First-principles data

W2VSnS8 in Imm2 by rVV10 => formation energy -0.65 eV/atom
CeYLi4In2 in P4/mmm by DFT (PBEsol) => volume 20.0 Å³/atom
CuCrO2 (copper chromium oxide) in No. 194, -1.5% biaxial strain in the (0001) plane by TM => largest spin moment on one atom 2.801 μB; vs measured: unstrained CuCrO2 (R-3m): ordered moment 2.8 μB (single crystal, for Cr, 5 K, neutron diffraction)
F in No. 64 by DFT-LDA => calculated smallest direct gap 2.953 eV
intermetallic Rh4Pt in No. 166 by DFT (PBEsol) => volume 13.8 Å³/atom
CuCd2GaS4 (copper cadmium gallium sulfide) in No. 121 by DFT (PBEsol) => hole mass (harmonic mean over directions) 0.391 m_e
intermetallic TaMoAuAl5 in No. 25, +1% biaxial strain in the (100) plane by HSE06 hybrid DFT => density of states within about 0.2 eV of the Fermi level 0.223 states/eV per atom, energy relative to the unstrained cell 2.103 meV/atom, mean in-plane stress, positive in tension 2.103 GPa
intermetallic Pt3Co3Al2 in No. 47 by PET-OMat-S (machine-learned potential) => shear modulus (Hill average) 70.18 GPa, Young's modulus (Hill average) 185.8 GPa, Poisson's ratio (Hill average) 0.324, longitudinal speed of sound in a polycrystal 4.616 km/s, transverse speed of sound in a polycrystal 2.355 km/s, elastic Debye temperature 330.9 K
MoN (molybdenum nitride) in No. 194, +4.5% shear strain between [0001] and [11-20] by AM05 => density of states within about 0.2 eV of the Fermi level 0.409 states/eV per atom
CsCaSbCl6 in No. 149, +1% biaxial strain in the (0001) plane by HSE06+BSE => median energy of the optical transitions 6.715 eV
intermetallic CaLaInSn in No. 38 by DFT (PBEsol) => volume 30.5 Å³/atom
Sb2AsTe in No. 12 by DFT (PBEsol) => volume 27.1 Å³/atom
C8H18As2O4 in No. 12, at 1 GPa by rVV10 => volume 9.7 Å³/atom
Cd4Mg3ZnS2Te6 in No. 8 by r2SCAN meta-GGA => hole mass (harmonic mean over directions) 0.353 m_e
C16H14IN3S2 in No. 1, at 6 GPa by r2SCAN+D3(BJ)-ATM => volume 8.9 Å³/atom
Mn8Ge (manganese germanide) in No. 139, -0.8% biaxial strain in the (001) plane by r2SCAN meta-GGA => lattice constant a 7.391 Å, lattice constant c 3.548 Å, density 8.775 g/cm³, mean distance to the nearest neighbour 2.351 Å, shortest distance from Mn to its first shell of neighbours 2.308 Å, longest distance from Mn to its first shell of neighbours 2.610 Å
NbSBr2 in C2 by PBE0 => calculated band gap 2.43 eV
intermetallic Cd5Cu in No. 65, at 2 GPa by r2SCAN meta-GGA => volume 19.1 Å³/atom
GaAlNSb in No. 31 by r2SCAN meta-GGA (remark: doubtful: the cell's symmetry or starting geometry may have kept it from a lower structure) => reflectance at 589 nm 50.55 %, refractive index at 589 nm 1.714, extinction coefficient at 589 nm 2.549, refractive index at 193 nm 1.388, extinction coefficient at 193 nm 1.913
Cr3Se4 (chromium selenide) in No. 2, +3% biaxial strain in the (001) plane, other dimensions held by DFT (PBEsol) => density of states within about 0.4 eV of the Fermi level 0.480 states/eV per atom, largest spin moment on one atom 2.858 μB, energy relative to the unstrained cell 14.06 meV/atom, mean in-plane stress, positive in tension 3.987 GPa; vs measured: unstrained Cr3Se4 (C2/m): ordered moment 4 μB (for Cr, 4.2 K, Cr I site)
intermetallic Pd3Pt2Fe3 in No. 166 by DFT (PBEsol) (remark: not the ground state) => lowest optical phonon at the zone centre (negative if imaginary) 58.16 cm⁻¹
intermetallic ScZr2Au3Al3 in No. 38 by DFT (PBEsol) => density of states within about 0.2 eV of the Fermi level 0.412 states/eV per atom
AgAuGa2S8 (silver gold gallium sulfide) in No. 2 by r2SCAN+SOC => density of states within about 0.4 eV of the Fermi level 0.350 states/eV per atom
MnPt3O6 (manganese platinum oxide) in No. 65 by PBEsol+DMFT (remark: not the ground state) => largest lasting moment of a d shell in the paramagnet 4.855 μB, largest instantaneous moment of a d shell 4.870 μB
K3NaAu2As2 (potassium sodium gold arsenide) in No. 6, at 2 GPa by HSE06 hybrid DFT => calculated band gap 1.36 eV
intermetallic HfSc2Ga4 in No. 71, on the lattice of HfTi2Ga4 by DFT (PBEsol) => mean distance to the nearest neighbour 2.570 Å, mean distance from the Sc site to its 7 nearest neighbours 2.746 Å
Sc2VAsO8 in No. 82, +2% uniaxial strain along [001] by MACE-MPA-0 (machine-learned potential) => volume 10.9 Å³/atom
LaPd3Ge (lanthanum palladium germanide) in No. 74 by HSE06 hybrid DFT => volume 20.0 Å³/atom
CrPt12Zn3 in P4/mmm, -1.5% biaxial strain in the (001) plane by LDA (VWN) => calculated band gap 0.00 eV
WVS2Se2 in No. 187 by rMS-RPBEl => density of states within about 0.2 eV of the Fermi level 0.277 states/eV per atom, spin polarisation near the Fermi level -51.00 %, largest spin moment on one atom 0.971 μB
Mg4Nb2O9 (magnesium niobium oxide) in No. 150, P321 order with 50% unlike pairs by DFT (PBEsol) => formation energy -2.69 eV/atom; vs measured: Mg4Nb2O9 (P-3c1): formation enthalpy -4424 kJ/mol (powder, DSC heat of reaction of MgO with Nb2O5)
intermetallic Mn3Fe3Co2Pt2 in No. 99 by PET-OMat-S (machine-learned potential) => elastic constant C44 108.4 GPa, Poisson's ratio (Hill average) 0.345, longitudinal speed of sound in a polycrystal 4.838 km/s, transverse speed of sound in a polycrystal 2.355 km/s, elastic Debye temperature 337.5 K